At the DFT-PBEsol level, CsHfLi2RbSe4 in #3 shows a direction-averaged hole mass mh (harmonic mean) of 0.945 m0, a polycrystalline shear modulus in the Voigt-Reuss-Hill approximation of 10.25 GPa, a polycrystalline Young's modulus (Hill) of 25.53 GPa, a frequency of the highest optical mode at Γ in the computed cell of 400.1 cm⁻¹, an enthalpy of mixing ΔH_mix from the C222 end members Cs2Li2HfSe4 and Rb2Li2HfSe4 of 1.091 meV per atom and a Poisson's ratio (Hill) of 0.246.
At the DFT-PBEsol level, CuRhScSi2 in #119 shows an electron-phonon resistivity at 300 K of 24.1 μΩ·cm.
At the vdW-DF-C09 level, Hf2PtS3Se3 in P3m1 shows an electron effective mass of 0.44 m0.
According to DFT-PBEsol, As2BaCrNi in #119 (under an applied pressure of 12 GPa) has a net magnetization of 0.35 μB/atom.
At the hybrid DFT (HSE06) level, Al2LaSi2Y in #164 shows a density of electronic states g(E) within roughly 0.2 eV on either side of the Fermi level of 0.172 states/eV per atom, a polycrystalline shear modulus in the Voigt-Reuss-Hill approximation of 62.17 GPa, a polycrystalline Young's modulus (Hill) of 149.5 GPa, a second-order elastic constant C11 of 193.8 GPa, a second-order elastic constant C12 of 60.35 GPa and a second-order elastic constant C13 of 47.04 GPa.
According to PET-OMat-S+D3(BJ) (machine-learned potential), orthorhombic Bi2Se3 has an average volume per atom of 27.3 Å³/atom. When it is measured, the volume is 28.11 Å³/atom (diffraction).
At the DFT-PBEsol level, GaPdRuZr in #119 shows an elastic-constant Debye temperature TD of 347.5 K.
According to DFT (r2SCAN), Cd2Fe3Si in #166 (biaxially strained by +1.6% in the (0001) plane) has a strain perpendicular to the (0001) plane of -0.982 %.